Simulation summary

Q: What does rVV10 give for orthorhombic CO₂ (Cmce)?
A: The volume is 14.0 Å³ per atom.
In experiments on CO2 (Pa-3), the volume is 14.82 Å³/atom (150 K, diffraction).

Q: What does PBEsol+D3(BJ) give for trigonal InAlPBi (P3m1)?
A: The computed band gap is 0.00 eV.

Q: What does LDA give for trigonal lead cadmium tin telluride (PbCdSnTe₃) (P3m1) (+3.6% biaxial strain in the (0001) plane, other dimensions held)?
A: The computed band gap is 0.24 eV.

Task: estimate the r2SCAN+rVV10 result for trigonal Ge₃Cl₄Br₂ (P-3m1).
Answer: mean electron mass 0.56 electron masses